DFT results

According to r2SCAN, Sr6SSe3Te2 (C2/m) (remark: without LO-TO splitting) has a top optical phonon of 186 cm⁻¹.
According to HSE06, LaGaOSe₂ (Pbcm) has a bulk modulus of 74 GPa.
At the HSE06 level, Sn3Pb2SeTe4 (C2/m) shows an energy of formation of -0.37 eV per atom.
At the r2SCAN level, MgCu4P2 (P42/mnm) (-2.4% biaxial strain in the (001) plane, other dimensions held) shows a lowest optical phonon at the zone centre (negative if imaginary) of 84.94 cm⁻¹.
At the MACE-MPA-0 (machine-learned potential) level, Pb₃GeS₄ (Amm2) shows an energy of formation of -0.42 eV per atom.
According to PBEsol+DMFT, FeCoPd₂P₂ (P4̄m2) has a largest lasting moment of a d shell in the paramagnet of 0.265 μB, a largest instantaneous moment of a d shell of 1.672 μB and a mass enhancement of the quasiparticles of 1.289.
At the PET-OMAD-S (machine-learned potential) level, Al₆N₃PAs₂ (P31m) shows a lowest optical phonon at the zone centre (negative if imaginary) of 116.9 cm⁻¹.
At the HSE06 level, CuCoP (P4/nmm) shows a net moment of 0.22 μB per atom.
At the PET-OMAD-S (machine-learned potential) level, Re₃Sn (Pm3̄n) (remark: doubtful: the cell is unstable against strain in DFT) shows an elastic constant C11 of 446.4 GPa, an elastic constant C12 of 193.8 GPa and an elastic constant C44 of -36.61 GPa.
According to r2SCAN, TaAs (R3m) has a density of states within about 0.2 eV of the Fermi level of 0.432 states/eV per atom, a mean Fermi velocity of 3.294 10⁵ m/s, a Drude plasma energy (mean over directions) of 3.308 eV, a Drude plasma energy (in the basal plane) of 3.763 eV, a Drude plasma energy (along c) of 2.124 eV and a resistivity times mean free path, ρλ (mean over directions) of 19.40 10⁻¹⁶ Ω m².
According to r2SCAN, Sr₂BiSbO₆ (C2/m) has an energy of formation of -2.23 eV per atom.
According to HISS+SOC, NiTeSe₄ (P1̄) has a computed band gap of 0.00 eV.
According to r2SCAN, HfAgSi (P6̄m2) has a volume of 17.0 Å³ per atom.
At the MACE-MPA-0 (machine-learned potential) level, SrBiSbSnO6 (R3) (remark: doubtful: the cell is unstable against strain in DFT) shows a shear modulus (Hill average) of 8.76 GPa, a Young's modulus (Hill average) of 23.87 GPa, an elastic constant C11 of 89.60 GPa, an elastic constant C12 of 59.80 GPa, an elastic constant C13 of 0.52 GPa and an elastic constant C33 of 29.27 GPa.
According to SevenNet-0 (machine-learned potential), Li₂HgSiS₃Se (Cm) (remark: without LO-TO splitting) has a top optical phonon of 473 cm⁻¹.
At the HSE06 level, ZrSc₂Al₉ (P3̄m1) (remark: doubtful: it includes the strain energy of another functional's geometry) shows an energy of mixing from ScAl3 and ZrAl3 in the Pm-3m structure of -1.87 meV/atom.
At the rVV10 level, 3R-InSe (applied [11̄00]–[112̄0] shear of +3.38%) shows an energy relative to the unstrained cell of 2.193 meV/atom and a shear stress of 0.678 GPa.
According to HSE06, PbTe (P6₃/mmc) (uniaxial strain ε = +0.8% along [112̄0]) (remark: without LO-TO splitting) has a top optical phonon of 107 cm⁻¹. In experiments on unstrained PbTe (rocksalt, Fm-3m), the highest zone-centre phonon is 25.81 cm⁻¹ (single crystal, 100 K, inelastic neutron scattering).
According to r2SCAN, ordered Si₀.₅Ge₀.₃₇₅Sn₀.₁₂₅ (P3m1) (remark: doubtful: the gap is so narrow that the bands may be crossed or inverted) has a computed band gap of 0.08 eV.
At the AM05 level, ZrPd₅As (P4/mmm) shows a density of states within about 0.2 eV of the Fermi level of 0.364 states/eV per atom.
At the DD-r2SCANH level, Rb₃ClBr₂ (P3̄m1) (cell parameters taken from Cs₃ClBr₂) shows a computed band gap of 7.32 eV.
At the LDA level, B2Al2P3As (P3m1) shows a hole mass (harmonic mean over directions) of 0.368 m_e.
At the HSE06 level, Cu₃O (P3̄1m) (at 12 GPa) shows a volume of 10.2 Å³ per atom.
At the HSE06 level, Mg₂HfZrN₄ (P2/m) (+3.6% (010) biaxial strain, out-of-plane dimension fixed) shows a computed band gap of 2.07 eV.
According to r2SCAN+D3(BJ), SiH3Cl (Pmn21) (remark: without LO-TO splitting) has a top optical phonon of 2289 cm⁻¹.
At the MVS level, GeSi3 (P-4m2) (at 1 GPa) shows a computed band gap of 0.73 eV.
According to TM, zinc-blende HgTe (uniaxial strain ε = -1.5% along [110]) has an energy relative to the unstrained cell of 0.660 meV/atom and a uniaxial stress, positive in tension of -0.435 GPa.
At the rev-vdW-DF2 level, TaNbCu₃Al₃ (P4mm) (+1.5% isotropic strain within the (001) plane) shows a density of states within about 0.2 eV of the Fermi level of 0.535 states/eV per atom.
According to SCAN+rVV10, LiCa₂PSe (P4/mmm) has a volume of 26.0 Å³ per atom.
At the PBEsol level, ScTi₅W₂Zn₄ (I4/mmm) shows a bulk modulus of 130 GPa.
At the PET-MAD-S 1.6 (machine-learned potential) level, YScN2 (R3m) (remark: without LO-TO splitting) shows a top optical phonon of 607 cm⁻¹.
According to r2SCAN, Ti₂CrMn₂Fe (C2/m) (remark: doubtful) has an energy of formation of -0.11 eV per atom.